First-principles data

Within AM05, Pb2SbVO6 (#38) (remark: doubtful: it includes the strain energy of another functional's geometry) is found to have an E_f of -1.56 eV/atom.
LaScAl2O6 (#121) (at 1.5 GPa) was studied in r²SCAN, where its computed energy band gap equals 3.51 eV.
TiGaCl6 (#146) was studied in rVV10, where its computed energy band gap equals 0.29 eV.
Sr3Zr2O7 (I4/mmm) (on the lattice of Sr3Ti2O7) was studied in LAK, where its electron effective mass equals 0.50 m0.
BaPbPI (#25) was studied in PET-OMAD-S (machine-learned potential), where its E_f equals -0.63 eV/atom.
Within GGA-PBEsol, W2Rh3Co3 (#38) (+1% uniaxial strain along [001]) is found to have a density of states within about 0.2 eV of the Fermi energy of 0.668 states/eV per atom, a spin polarization ratio near the Fermi energy of -8.10 %, a largest local spin magnetic moment μ_spin of 0.569 Bohr magnetons and a stress along the uniaxial loading direction (positive for tension) of 3.908 GPa.
Within GGA-PBEsol, PbCaHf2O6 (#123) is found to have a computed minimum direct band gap of 3.429 eV.
Within rev-vdW-DF2, MgGeO2 (Pm) is found to have a computed energy band gap of 2.03 eV.
Sr2Cu3InO7 (#47) was studied in GGA-PBEsol, where its density of states within about 0.4 eV of the Fermi energy equals 0.285 states/eV per atom.
Within PET-OMAD-S (machine-learned potential), PtPdCd2 (#12) (remark: without LO-TO splitting) is found to have a highest phonon wavenumber at q = 0 (without LO–TO splitting) of 203 cm⁻¹.
Within GLLB-SC, ordered Ge0.1Si0.9 (#82) (-2.4% biaxial strain in the (001) plane) is found to have a computed energy band gap of 0.60 eV.
Within PET-OMAD-S (machine-learned potential), GaAlAsSb (Pmm2) is found to have an E_f of -0.22 eV/atom.
Within GGA-PBEsol, CsYAg8 (#12) (remark: doubtful) is found to have a density of states within about 0.2 eV of the Fermi energy of 0.375 states/eV per atom.
ordered Mo0.75W0.25S2 (#44) (+1.5% biaxial strain in the (010) plane, other dimensions held) was studied in PBE+D3(BJ), where its average nearest-neighbor distance ⟨d_NN⟩ equals 2.411 Å, its min. Mo–1NN distance equals 2.410 Å and its largest Mo–ligand distance in the first coordination shell equals 2.418 Å.
Within GGA-PBE, Rb2NaYF6 (#225) (on the lattice of Cs2NaYF6) is found to have a K_0 of 23 GPa.
Within GGA-PBE, alpha-Ti (P63/mmc) is found to have a lowest optical phonon frequency at Γ (imaginary shown as negative) of 132.6 cm⁻¹.
Within GGA-PBEsol, CuMnO2 (#2) (at 2.5 GPa) is found to have a m_h* (harmonic average over directions) of 1.516 m0 and a largest local spin magnetic moment μ_spin of 3.445 Bohr magnetons. In experiments on CuMnO2 (triclinic, magnetically ordered, P-1) at ambient pressure, the ordered moment is 3.05 μB (powder, for Mn, earlier neutron diffraction).
InGa2Al3As2P4 (#1) was studied in PET-MAD-S 1.6 (machine-learned potential), where its E_f equals -0.56 eV/atom.
MoRu (#123) was studied in LDA (remark: without LO-TO splitting), where its highest phonon wavenumber at q = 0 (without LO–TO splitting) equals 217 cm⁻¹.
Within GGA-PBE, BaPO3 (#14) (+1.5% uniaxial strain along [100]) is found to have a m_h* (harmonic average over directions) of 3.323 m0, an E_strain of 0.343 meV/atom and a stress along the uniaxial loading direction (positive for tension) of 0.594 GPa.
Within PET-OMat-S (machine-learned potential), CoPt2Si6 (#139) is found to have a G_VRH of 24.64 GPa, a Young's modulus E in the Hill approximation of 70.04 GPa, a single-crystal elastic constant C11 of 206.0 GPa, a single-crystal elastic constant C12 of 92.65 GPa, a single-crystal elastic constant C13 of 136.9 GPa and a single-crystal elastic constant C33 of 204.1 GPa.
ordered Ge0.25Si0.75O2 (#5) was studied in HSE03, where its computed minimum direct band gap equals 6.106 eV.
Within GGA-PBE, Ge8SSe7 (Cm) is found to have a computed minimum direct band gap of 0.924 eV.
Within GGA-PBEsol, CsGaOTe (#25) is found to have an atomic volume of 28.8 Å^3/atom.
Within PBE+D3(BJ), YBr3 (yttrium(III) bromide) (#12) is found to have a mean distance between the bromine site and the 2 closest atoms of 2.794 Å.
Within GGA-PBEsol, MgCdZn2O4 (#156) (+2% biaxial strain in the (11-20) plane) is found to have an atomic volume of 13.1 Å^3/atom.
Within r²SCAN, Sb2TiAlO6 (#25) (on the lattice of Sb2TiFeO6) is found to have a density of states within about 0.2 eV of the Fermi energy of 0.135 states/eV per atom, a spin polarization ratio near the Fermi energy of 76.01 % and a largest local spin magnetic moment μ_spin of 0.687 Bohr magnetons.
Within GGA-PBE, BaPbAl4Te8 (#89) (+3% biaxial strain in the (001) plane) is found to have an atomic volume of 36.2 Å^3/atom.
rhombohedral BTO (#160) (-1.5% uniaxial strain along [0001]) was studied in r²SCAN, where its computed energy band gap equals 2.75 eV. In the lab, unstrained BaTiO3 (P4mm) shows a band gap of 3.4 eV.
LiScF4 (lithium scandium tetrafluoride) (#166) was studied in r2SCAN+rVV10, where its computed energy band gap equals 6.59 eV.
PbSi4C3Ge2 (#160) was studied in rev-vdW-DF2, where its atomic volume equals 15.3 Å^3/atom.
Within PBE+U, NiZnSi2O6 (#15) is found to have an atomic volume of 11.2 Å^3/atom.